Computed values

r2SCAN+SOC predicts that RuIr2 (Cmcm) (on the lattice of RuCu2) has a density of states within about 0.4 eV of the Fermi energy of 0.833 states/eV per atom. DFT (r2SCAN) gives Al$_3$CuTi$_4$ (#156) a ΔH$_f$ of -0.10 eV atom⁻¹. DFT (r2SCAN) predicts that Ca2Hf3O8 (C2/m) (+1.5% shear strain between [100] and [010]) has a lowest optical phonon frequency at Γ (imaginary shown as negative) of 88.40 cm⁻¹, an average high-frequency dielectric constant of 3.600 and a n$_{avg}$ (long-wavelength limit, mean over directions) of 1.897. PET-OMat-S+D3(BJ) (machine-learned potential) predicts that rock-salt GaN (Fm-3m) (-1% biaxial strain in the (111) plane) has a cell volume per atom of 9.4 A^3/atom. As measured, unstrained GaN (P63mc) has a volume of 11.52 Å³/atom (diffraction). M06-SX gives ZnGePAs (I212121) a calculated lowest direct bandgap of 1.831 eV. DFT (r2SCAN) predicts that beta-NaFeO2-type MgSiN$_2$ ((001) biaxial strain, ε = -0.8%) has an ε$_s$ of 8.2. When unstrained MgSiN2 (Pna21) is measured, the static permittivity is 9.5 (powder). DFT-PBEsol predicts that Zn$_3$CuTe$_4$ (#215) has a ρ of 5.953 g/cm3, a mean nearest-neighbour distance of 2.562 Å, a length of lattice vector a of 5.989 Å and a Cu-site bond length averaged over the 4 nearest neighbours of 2.531 Å. DFT (r2SCAN) predicts that CoNiGeSi3 (R3m) (+1.6% uniaxial strain along [0001]) has a lowest optical phonon frequency at Γ (imaginary shown as negative) of 107.6 cm⁻¹.